[EAM (force field)] WCo3 (space group Pm-3n, cubic): V/N = 12.8 Å^3/atom [measured: WCo3 (P63/mmc): volume = 11.69 Å³/atom (diffraction)]
[r2SCAN] Hg2Zn3Se4Te (space group R3m, rhombohedral): V/N = 26.6 Å^3/atom
[MACE-MPA-0 (machine-learned potential)] YbAsO4 (space group I41/amd), -1.5% uniaxial strain along [001]: V/N = 14.1 Å^3/atom [measured: unstrained YbAsO4 (I41/amd): volume = 12.64 Å³/atom (293 K, diffraction)]
[PBEsol] fergusonite gadolinium niobate, +2% strain applied along the [010] axis: V/N = 12.6 Å^3/atom
[PBEsol] Cr6FeCoB4 (space group Amm2, orthorhombic), +1.6% (001) biaxial strain: V/N = 9.1 Å^3/atom
[HSE06] AgBi2 (space group P-3m1, trigonal): V/N = 28.5 Å^3/atom
[AM05] Cs2N2F (space group C2/m, monoclinic): V/N = 24.8 Å^3/atom
[r2SCAN] TaNbRu2Ir4 (space group Pmm2, orthorhombic): V/N = 14.8 Å^3/atom
[SevenNet-0 (machine-learned potential)] Ni3In (space group P63/mmc), at 16 GPa: V/N = 12.0 Å^3/atom
[r²SCAN+D3(BJ)] C2H4N2Te2 (space group P21/c, monoclinic): V/N = 16.0 Å^3/atom
[PBEsol] CdHgS2 (space group P21, monoclinic): V/N = 25.0 Å^3/atom
[PET-OMat-S (machine-learned potential)] Ga5NAs4 (space group Imm2, orthorhombic): V/N = 20.9 Å^3/atom
[PBEsol] Zr5GaSn2 (space group I4/mcm, tetragonal): V/N = 20.9 Å^3/atom
[PET-OMat-S+D3(BJ) (machine-learned potential)] C20H14N2 (space group P-1, triclinic), external pressure of 1 GPa (remark: doubtful: it relaxed to a cell whose proportions differ from the given one's by over 8%): V/N = 8.6 Å^3/atom [measured: C20H14N2 (P-1) at ambient pressure: volume = 9.23 Å³/atom (293 K, diffraction)]
[PBEsol] Sn4CdS4Te (space group I4/m, tetragonal): V/N = 24.6 Å^3/atom
[PBEsol] Li2PtH6 (space group Fm-3m): V/N = 8.0 Å^3/atom